Ba3Cu6SiGe2 [#12], +2.25% biaxial strain in the (001) plane by SevenNet-0 (machine-learned potential) → volume 22.6 Å³ per atom
NbVB2 [P21/m], P21/m order with 60% unlike pairs by r2SCAN → volume 10.3 Å³ per atom
TiSi3NbC5 [#156], -1% uniaxial strain along [0001] by r2SCAN → volume 11.6 Å³ per atom
Ni9Al2Si [#123], at 1.5 GPa by r2SCAN → volume 10.7 Å³ per atom
Ti5Mo4Ni [#123] by MACE-MPA-0 (machine-learned potential) → volume 15.5 Å³ per atom
In3P2Sb [#139], at 1 GPa by r2SCAN → volume 23.1 Å³ per atom
MoS2 [P-6m2], +1.5% biaxial strain in the (0001) plane by rev-vdW-DF2 → volume 18.9 Å³ per atom [experiment: unstrained MoS2 (R3m): volume 17.68 Å³/atom (diffraction)]
Fe5Pt4Mn [#47] by PBEsol → volume 13.0 Å³ per atom